DFT results

[GW (G0W0@r2SCAN)] In2Hf2O7 (No. 12): calculated band-gap energy = 4.37 eV
[BLYP] Ta2Nb2CN (No. 6), on the lattice of Ta2V2CN: calculated band-gap energy = 0.00 eV
[DFT (LDA)] InGa2AlAs4 (No. 121): calculated band-gap energy = 0.52 eV
[DFT-HSE06] AgRhPt2Al4 (No. 99): calculated band-gap energy = 0.00 eV
[DFT-HSE06] MoP (P-6m2), -2% biaxial strain in the (11-20) plane: calculated band-gap energy = 0.00 eV [measured: unstrained MoP (P-6m2): band gap = 0 eV (a metal, no gap)]
[DFT-r2SCAN] LaLu3O6 (No. 146): calculated band-gap energy = 4.54 eV
[DFT-HSE06] ZnGeTe2 (No. 156): calculated band-gap energy = 1.54 eV
[DFT (LDA)] IrRu7 (Fm-3m): calculated band-gap energy = 0.00 eV
[DFT-HSE06] Na2CuAs (No. 63), -2% uniaxial strain along [001]: calculated band-gap energy = 1.29 eV
[DFT-HSE06] MoCoAl5 (No. 123): calculated band-gap energy = 0.00 eV
[LDA+SOC] Ti4BN3 (No. 221): calculated band-gap energy = 0.00 eV
[r2SCAN+D4+SOC] K2Na2ThS4 (C2/m): calculated band-gap energy = 3.08 eV